DFT results

| Compound | Symmetry | experimental value | Theory | Mean atomic volume [Å³ per atom] |
|---|---|---|---|---|
| monoclinic NiVO4 | C2/m | - | r²SCAN+U | 11.1 |
| orthorhombic BaGe6N8 | Imm2 | - | DFT (r2SCAN) | 13.8 |
| Y12Co5Bi | Immm | - | DFT (r2SCAN) | 25.1 |
| trigonal Al2VS4 | P-3m1 | - | r²SCAN+rVV10 | 19.9 |
| cubic ScAu15 | Im-3m | - | DFT (r2SCAN) | 17.6 |
| tetragonal EuCu2O4 | I41/a | - | DFT (r2SCAN) | 11.3 |
| trigonal Ba2MnF6 | P-3m1 | - | r²SCAN+U | 15.1 |
| Sc2V2O7 | C2/m | - | r²SCAN+U | 12.7 |
| AgAlSnTe4 | I-4 | - | DFT (r2SCAN) | 34.0 |
| orthorhombic Hf2CoCuGe2 | Pmc21 | - | DFT (r2SCAN) | 15.4 |
| Nb4AlC3 MAX phase | - | - | DFT (r2SCAN) | 13.0 |
| zinc-blende gallium nitride | - | GaN (P63mc): volume 11.52 Å³/atom (diffraction) | r²SCAN+rVV10 | 11.3 |